Calculated properties

Si3Ge2Sn [P3m1], -0.5% uniaxial strain along [0001] by DFT (PBE) → volume per atom 23.8 Å³/atom
Ga6P5As [Pmm2], -0.8% biaxial strain in the (100) plane by PBEsol+D3(BJ) → volume per atom 20.3 Å³/atom
IrNiGeSi [Pm] by DFT (PBEsol) → volume per atom 13.8 Å³/atom
PbGeSi₂O₈ [P3m1] by DFT (PBEsol) → volume per atom 20.8 Å³/atom
intermetallic AuIn [Pm3̄m] by PET-OMat-S (machine-learned potential) → volume per atom 21.6 Å³/atom
CdGeNBi [P3m1], at 2 GPa by DFT (PBE) → volume per atom 23.3 Å³/atom
Na2WO4 [Fd-3m], -4.5% uniaxial strain along [111] by CHGNet 0.3.0 (machine-learned potential) → volume per atom 14.1 Å³/atom; vs observed: unstrained Na2WO4 (Fd-3m): volume 13.59 Å³/atom (298 K, diffraction)
Sr₃ZrTiRuO₉ [P3m1], -2.4% uniaxial strain along [0001] by MACE-MPA-0 (machine-learned potential) → volume per atom 13.1 Å³/atom
hafnium tin sulfide (Hf₃SnS₈) [P4̄m2] by DFT (PBE) → volume per atom 21.1 Å³/atom
lanthanum aluminum oxide (LaAlO₃) [Imma], at 9 GPa by SevenNet-l3i5 (machine-learned potential) → volume per atom 10.7 Å³/atom; vs observed: LaAlO3 (Pm-3m) at ambient pressure: volume 11.11 Å³/atom (diffraction)
strontium titanium oxide (SrTiO₃) [P4mm], at 10 GPa by DFT (PBEsol) → volume per atom 11.3 Å³/atom; vs observed: SrTiO3 (Pm-3m) at ambient pressure: volume 11.91 Å³/atom (diffraction)
intermetallic ScNbNi₂ [Pm], -1.2% uniaxial strain along [100] by DFT (PBEsol) → volume per atom 14.7 Å³/atom
intermetallic EuFe₆Al₆ [Immm] by PBE+U → volume per atom 14.4 Å³/atom
CoAg [R-3m], at 12 GPa by PET-OMat-S (machine-learned potential) → volume per atom 13.4 Å³/atom
Ge₅C₇ [P3m1] by DFT (PBE) → volume per atom 11.7 Å³/atom
GeTaCSn [Pmm2] by AM05 → volume per atom 19.3 Å³/atom
Cd5SSe2Te2 [R3m], -1.5% biaxial strain in the (0001) plane by PET-OMat-S (machine-learned potential) → volume per atom 31.0 Å³/atom
Fe₂BiAsO₆ [R3] by DFT (PBEsol) → volume per atom 11.7 Å³/atom
magnesium mercury selenide (MgHgSe₂) [R3m] by DFT (PBE) → volume per atom 28.8 Å³/atom
neodymium aluminum gallium oxide (Nd₂AlGaO₆) [R3̄], at 15 GPa by DFT (PBE) → volume per atom 10.5 Å³/atom
Sn₂GeSi [R3m], -2% uniaxial strain along [0001] by DFT-LDA → volume per atom 26.9 Å³/atom
platinum telluride (PtTe₂) [P3̄m1] by rev-vdW-DF2 → volume per atom 25.1 Å³/atom; vs observed: volume 24.43 Å³/atom (diffraction)
As [P4/mmm] by DFT-LDA → volume per atom 19.2 Å³/atom; vs observed: As (R-3m): volume 21.33 Å³/atom (78 K, diffraction)
Pt [Fm3̄m] by r2SCAN meta-GGA → volume per atom 15.3 Å³/atom; vs observed: volume 15.09 Å³/atom (diffraction)
potassium cadmium antimonide (KCdSb) [P4/nmm] by DFT (PBEsol) → volume per atom 31.1 Å³/atom
europium germanide (EuGe₂) [P6/mmm], +3% biaxial strain in the (0001) plane by DFT-LDA → volume per atom 22.2 Å³/atom
vanadium molybdenum silicide (VMo₄Si₁₀) [I4/mmm], -0.8% uniaxial strain along [001] by DFT (PBEsol) → volume per atom 13.1 Å³/atom
Ni3Cu3Sn2 [Pmm2], +3.6% uniaxial strain along [001] by DFT (PBE) → volume per atom 13.8 Å³/atom
scandium copper indium oxide (ScCu₂InO₄) [P3̄m1], -3% biaxial strain in the (0001) plane by DFT (PBE) → volume per atom 13.1 Å³/atom
As₂I₂F₁₁ [C2] by vdW-DF2 → volume per atom 17.8 Å³/atom
intermetallic InAl [Pm3̄m] by MACE-MPA-0 (machine-learned potential) → volume per atom 21.9 Å³/atom
manganese iridium nickel nitride (Mn₆IrNiN₂) [P4/mmm], at 10 GPa by DFT (PBEsol) → volume per atom 9.8 Å³/atom